{"formula": "calcium iron iridium phosphide CaFeIrP2", "sg": "#119", "case": "neutral P monovacancy, 25-atom host supercell", "xc": "HSE06", "electronic DOS in a window of about ±0.4 eV centered on the Fermi energy [states/eV per atom]": 0.276}
{"formula": "CaY2Rh9", "sg": "C2/m", "xc": "PBEsol", "electronic DOS in a window of about ±0.4 eV centered on the Fermi energy [states/eV per atom]": 1.039}
{"formula": "nickel aluminum germanide NiAlGe", "sg": "#216", "case": "Zn at the Ni position, 1/8 substitution", "xc": "HSE12s", "electronic DOS in a window of about ±0.4 eV centered on the Fermi energy [states/eV per atom]": 0.225}
{"formula": "B1 CrN", "xc": "PBEsol", "remark": "not the ground state", "electronic DOS in a window of about ±0.4 eV centered on the Fermi energy [states/eV per atom]": 1.009, "spin polarisation in the vicinity of the Fermi level [%]": 48.98, "highest spin moment of any atom [μ_B]": 1.781, "experiment": "ordered moment 2.4 μB (for Cr, in the orthorhombic phase below the Néel point, by neutron diffraction)"}
{"formula": "vanadium sulfide V2S", "sg": "#129", "xc": "HISS", "electronic DOS in a window of about ±0.4 eV centered on the Fermi energy [states/eV per atom]": 0.396}
{"formula": "2H-NbSe2", "sg": "P63/mmc", "case": "Ga substituting for Nb, 1 in 8", "xc": "PBEsol", "electronic DOS in a window of about ±0.4 eV centered on the Fermi energy [states/eV per atom]": 0.519}
{"formula": "Pt3NiCuAl7", "sg": "Amm2", "case": "neutral Al vacancy (site 3 of 5), 24-atom cell", "xc": "HSE06", "electronic DOS in a window of about ±0.4 eV centered on the Fermi energy [states/eV per atom]": 0.362}
{"formula": "intermetallic Ir2Cu3Al5", "sg": "#12", "xc": "r2SCAN+SOC", "electronic DOS in a window of about ±0.4 eV centered on the Fermi energy [states/eV per atom]": 0.301}
{"formula": "Nb2Pd9Bi", "sg": "P4/mmm", "case": "Ta substituting for Nb, 1 in 4", "xc": "HSE12s", "electronic DOS in a window of about ±0.4 eV centered on the Fermi energy [states/eV per atom]": 0.440}
{"formula": "A15 Mo3Ge", "sg": "#223", "xc": "OFR2", "electronic DOS in a window of about ±0.4 eV centered on the Fermi energy [states/eV per atom]": 0.497}
{"formula": "A15 V3Pt", "sg": "#223", "case": "Pb at the Pt position, 1/8 substitution", "xc": "HSEsol", "electronic DOS in a window of about ±0.4 eV centered on the Fermi energy [states/eV per atom]": 0.701}
{"formula": "Ti3RhZn2", "sg": "P4mm", "case": "neutral C interstitial, 24-atom cell", "xc": "r2SCAN", "electronic DOS in a window of about ±0.4 eV centered on the Fermi energy [states/eV per atom]": 0.718}